First-principles data

| Formula | Symmetry | System | Method | Mean atomic volume [Å³/atom] | expt. |
|---|---|---|---|---|---|
| MnRhSe$_3$Tl | Cmcm | - | r2SCAN | 22.9 | - |
| CsF$_2$Li | C2/c | - | r2SCAN | 17.7 | volume 17.88 Å³/atom (diffraction) |
| F$_5$P | P6$_3$/mmc | - | r2SCAN+D4 | 12.9 | - |
| RuTeV | F$\bar{4}$3m | - | r2SCAN | 18.4 | - |
| LiO$_4$ScTi | P2/c | - | r2SCAN | 10.9 | - |
| CsNaTe2 | I4/mcm | - | r2SCAN+rVV10 | 41.3 | - |
| orthorhombic perovskite GaLaO$_3$ | - | - | r2SCAN | 11.8 | volume 11.74 Å³/atom (diffraction) |
| Ba$_2$La$_2$S$_5$ | C2/m | - | PBE | 33.1 | - |
| Zr5B4Cl | P3m1 | - | PBE | 15.6 | - |
| Li2MgPd3In2 | Immm | no spin | r2SCAN+rVV10 | 16.2 | - |
| ScNi3B | Pm-3m | - | r2SCAN | 11.7 | - |
| AlSiYb | P$\bar{6}$m2 | - | r2SCAN | 20.5 | - |
| AgRb$_2$SbTe$_4$ | Fddd | - | r2SCAN+rVV10 | 37.1 | - |
| FSbSrZn | P4/nmm | - | r2SCAN | 21.8 | - |
| CoTa2O6 | P42/mnm | - | r2SCAN+U | 11.5 | volume 11.43 Å³/atom (diffraction) |
| Ba2TiO4 | C2/m | - | r2SCAN | 17.7 | Ba2TiO4 (P21/c): volume 17.65 Å³/atom (diffraction) |
| BBe$_8$Ni | R3m | - | r2SCAN | 7.8 | - |
| Ba$_2$InLaO$_5$ | P$\bar{4}$2m | - | r2SCAN | 19.1 | - |
| PrP3O9 | C2221 | - | r2SCAN0 | 13.6 | volume 13.49 Å³/atom (diffraction) |
| As$_2$Mn$_6$Sn$_4$Ti | P6/mmm | - | r2SCAN | 18.1 | - |
| HO$_2$Sm | P6$_3$mc | - | vdW-DF-cx | 11.3 | - |
| BCrHMo | P4/mbm | - | r2SCAN | 8.7 | - |
| Mg$_2$Na$_3$O$_6$Sb | C2/m | - | r2SCAN | 11.0 | - |
| Cl$_2$H$_2$OSe | P1 | - | r2SCAN+D4 | 18.0 | - |